{"compound": "Hf2TiSiO8", "space_group": "I-4m2", "method": "GW (G0W0 from PBEsol)", "computed bandgap energy [eV]": 6.20}
{"compound": "hexagonal NaSr₂AsCl₂", "space_group": "P6̄m2, hexagonal", "method": "HSE06", "computed bandgap energy [eV]": 0.76}
{"compound": "hexagonal SnGe₃", "space_group": "P6₃mc, hexagonal", "system": "+3% uniaxial strain parallel to [0001]", "method": "PBE", "computed bandgap energy [eV]": 0.00}
{"compound": "tetragonal In₂AlAs₃", "space_group": "I4̄m2, tetragonal", "method": "LAK", "computed bandgap energy [eV]": 0.92}
{"compound": "hexagonal Cd₃ZnO₄", "space_group": "P6̄m2, hexagonal", "method": "PBEsol+D3(BJ)", "computed bandgap energy [eV]": 0.00, "lab value": "Cd3ZnO4 (alloy, Fm-3m): optical gap = 2.8 eV"}
{"compound": "cubic perovskite lanthanum aluminum oxide", "method": "AM05", "computed bandgap energy [eV]": 3.47, "lab value": "LaAlO3 (perovskite): band gap = 5.6 eV (d-state bandgap)"}
{"compound": "trigonal Ga₄N₃Sb", "space_group": "P3m1, trigonal", "method": "PBEsol+SOC", "computed bandgap energy [eV]": 0.00}
{"compound": "In2TeS", "space_group": "Ima2", "method": "r2SCAN", "computed bandgap energy [eV]": 0.19}